AM05 run on Zn₃Cu₄ (space group Immm), at 2.5 GPa finished: density of states within about 0.2 eV of the Fermi energy = 0.260 states/eV per atom
DFT-LDA run on antiperovskite InSc₃N finished: density of states within about 0.2 eV of the Fermi energy = 0.480 states/eV per atom
r2SCAN meta-GGA run on KCd4Bi3 (space group P4/mmm) finished: density of states within about 0.2 eV of the Fermi energy = 0.126 states/eV per atom
r2SCAN meta-GGA run on Nb₄P₅ (space group I4/m), -1% biaxial strain in the (001) plane finished: density of states within about 0.2 eV of the Fermi energy = 0.531 states/eV per atom
DFT-LDA run on trimanganese silicide (space group Fm3̄m), +1% biaxial strain in the (001) plane finished: density of states within about 0.2 eV of the Fermi energy = 1.207 states/eV per atom, mean Fermi speed = 1.703 10⁵ m/s, spin polarisation near the Fermi level = 52.35 %, largest local magnetic moment (spin contribution) = 1.862 Bohr magnetons; vs observed: unstrained Mn3Si (D0_3, Fm-3m): ordered moment 0.19 μB (for Mn, 4.2 K, B/D sites)
DFT (PBEsol) run on CuSc₂O₄ (space group I4/mmm) finished: density of states within about 0.2 eV of the Fermi energy = 0.088 states/eV per atom, elastic modulus C11 = 393.0 GPa, elastic modulus C12 = 218.3 GPa, elastic modulus C13 = 40.94 GPa, elastic modulus C33 = 303.0 GPa, elastic modulus C44 = -5.21 GPa
HSE06 hybrid DFT run on Rh₂USi₂ (space group P4/nmm) finished: density of states within about 0.2 eV of the Fermi energy = 0.337 states/eV per atom, spin polarisation near the Fermi level = -19.83 %, largest local magnetic moment (spin contribution) = 2.051 Bohr magnetons; vs observed: Rh2USi2 (I4/mmm): ordered moment 1.96 μB (for U, at 4.2 K, by neutron diffraction, on a polycrystal)
r2SCAN meta-GGA run on Cr3Si-type PtV₃, -2% uniaxial strain along [111] finished: density of states within about 0.2 eV of the Fermi energy = 1.351 states/eV per atom, strain energy per atom = 4.085 meV/atom, applied uniaxial stress (σ > 0 for tension) = -4.884 GPa
DFT (PBEsol) run on Al₄Pd₂Mn (space group R3̄m) finished: density of states within about 0.2 eV of the Fermi energy = 0.621 states/eV per atom, spin polarisation near the Fermi level = -65.38 %, largest local magnetic moment (spin contribution) = 1.970 Bohr magnetons, magnetocrystalline anisotropy energy E_MCA (positive favors an easy axis) = -0.025 meV/atom, MAE per unit volume (positive for easy-axis anisotropy) = -0.275 MJ/m³, orbital moment of the most magnetic element = 0.043 Bohr magnetons
mBEEF run on Ga₄AgPd₃Ca₂ (space group P4̄m2) finished: density of states within about 0.2 eV of the Fermi energy = 0.495 states/eV per atom
TASK run on InPd₄ (space group Imma) finished: density of states within about 0.2 eV of the Fermi energy = 0.619 states/eV per atom
r2SCAN meta-GGA run on CuUP₂ (space group I4/mmm), +4.5% biaxial strain in the (001) plane finished: density of states within about 0.2 eV of the Fermi energy = 0.686 states/eV per atom, spin polarisation near the Fermi level = 62.39 %, largest local magnetic moment (spin contribution) = 1.837 Bohr magnetons